First-principles data

crystal & symmetry & case & functional & calculated bandgap energy [eV] & observed \\
\hline
thorium nitride bromide & P4/nmm & -1.5% (001) biaxial strain, out-of-plane dimension fixed & r2SCAN+D3(BJ) & 2.71 & - \\
SrS & P63/mmc & - & AM05 & 2.67 & SrS (Fm-3m): band gap = 4.1 eV \\
Sr6SnGeNF & F-43m & on the lattice of Sr6SnPbNF & HSE06 & 0.42 & - \\
In4NAs3 & P3m1 & at 1.5 GPa & HISS & 0.00 & - \\
SnSi2C3 & Imm2 & - & HSE06 & 1.87 & - \\
rutile hafnium oxide & - & - & LDA & 3.68 & HfO2 (phase not stated): band gap = 5.8 eV (approximate) \\
orthorhombic bismuth metasilicate & Cmc2_1 & +3.6% shear, axes [001] and [010] & DD-RSH-CAM+SOC & 4.67 & - \\
TiZrTe4 & P2/m & at 1.5 gigapascals & HSE06+D3(BJ) & 0.00 & - \\
MgCu2GeSSe3 & Cm & at 2 gigapascals & r2SCAN0 & 2.56 & - \\
InHgNO & Pmc2_1 & - & LDA & 0.00 & - \\
CuCrTa2 & Fm-3m & - & LAK & 0.00 & - \\
AgScTe2 & P3m1 & - & rSCAN & 0.78 & - \\
RbLa2NaTe4 & P2/m & - & HSE06 & 2.20 & - \\
MgNbRuIr & F-43m & - & mTASK & 0.00 & - \\
CuAuSb & F-43m & in the AuSnSb lattice & MS-B86bl & 0.00 & - \\
CsGeSbI6 & P312 & at 1 gigapascals & PBE0 & 3.67 & - \\
Ga3In2As5 & I-4m2 & - & r2SCANh & 0.93 & Ga0.6In0.4As (alloy, F-43m): band gap = 0.9 eV (polycrystal, direct, n-type, extrapolated to 0 K, optical absorption) \\
B2NP & Pmc21 & -3.6% biaxial strain in the (100) plane & DD-r2SCANH & 1.29 & - \\
Hf3Sr3Sb2P4 & P-1 & - & r2SCAN & 0.00 & - \\
chalcopyrite zinc silicon arsenide & - & - & GW (G0W0 from r2SCAN) & 1.68 & band gap = 1.74 eV (chalcopyrite, 298 K, pseudodirect) \\
AlIn5P6 & P3m1 & in the In5AlAs6 lattice & HSE06 & 1.07 & - \\
α-SnSe & Pnma & -1.6% uniaxial strain along [100] & rVV10 & 0.57 & unstrained SnSe (B29, Pnma): band gap = 0.88 eV \\
AlZr4SiN2 & P-6m2 & - & v2-sregTM & 0.00 & - \\
Cu3PO4 & P-3m1 & - & r2SCAN & 0.67 & - \\
TiZr2S5Se & Cm & - & vdW-DF-cx & 0.44 & - \\
NiSrH6 & R-3m & - & DD-r2SCANH & 3.83 & - \\
GaCuPt2 & Fmmm & - & PBEsol & 0.00 & - \\
PtSnS2Se2 & C2/m & uniaxially strained by +0.8% along [001] & r2SCAN+rVV10 & 0.50 & - \\
LuFCl2 & C2/c & at 4 GPa & HSE06 & 6.42 & - \\
InB4P4Sb & I-4 & - & DD-r2SCANH & 1.65 & - \\
ZrHf2W & P4/mmm & on the lattice of ZrTi2W & LDA & 0.00 & - \\
Zr2SiGeO8 & I-4m2 & - & LDA & 4.57 & - \\